compound, symmetry, case, theory, remark, ω_max(Γ) [cm-1], experiment
Hf₂ZrS₃Se₃, "P3m1, trigonal", at the lattice parameters of ZrPt₂S₃Se₃, r2SCAN+D3(BJ), without LO-TO splitting, 352, -
Cu₂HgPbS₄ (copper mercury lead sulfide), "I4̄2m, tetragonal", -, HSE06, without LO-TO splitting, 317, -
TaS (tantalum sulfide), "P6₃/mmc, hexagonal", -, r²SCAN, without LO-TO splitting, 376, -
Gd2Si2O7, C2/m, at 20 GPa, PBEsol, without LO-TO splitting, 1042, -
1T-NbTe₂, -, -, r2SCAN+D3(BJ), without LO-TO splitting, 264, "NbTe2 (monoclinic distorted 1T, C2/m): highest zone-centre phonon 254.1 cm⁻¹ (Raman spectroscopy)"
MgPd₂Ga intermetallic, "P4/mmm, tetragonal", -, SOGGA, without LO-TO splitting, 302, -
AlGa₄N₂As₃, "R3m, rhombohedral", under biaxial strain of +1% in the (0001) plane, PBEsol, without LO-TO splitting, 677, -
Li7O2I3, I4/mmm, -, MACE-MPA-0 (machine-learned potential), without LO-TO splitting, 568, -
SrGa₂O₄ (strontium gallium oxide), "C2, monoclinic", -, MACE-MPA-0 (machine-learned potential), without LO-TO splitting, 726, -
Ti₂Ta₂CN, "P3m1, trigonal", -, PET-OMAD-S (machine-learned potential), without LO-TO splitting, 658, -
rhombohedral GaLaO₃, -, at 5 gigapascals, r²SCAN, without LO-TO splitting, 751, -
InGaSe₂ (indium gallium selenide), "P3m1, trigonal", "[112̄0], [0001] shear strain component = +3%", HSE06+D3, without LO-TO splitting, 272, -
Li₃Cl₂At, "Imm2, orthorhombic", "biaxially strained by +2.4% in the (001) plane, cell otherwise fixed", r²SCAN, without LO-TO splitting, 352, -
Ta₂AsP, "Pmc2₁, orthorhombic", -, PBEsol, without LO-TO splitting, 381, -
TaTiRu3Co3, P4mm, -, PBEsol, without LO-TO splitting, 258, -
La₃O₄Br, "P4/mmm, tetragonal", -, r²SCAN, without LO-TO splitting, 521, -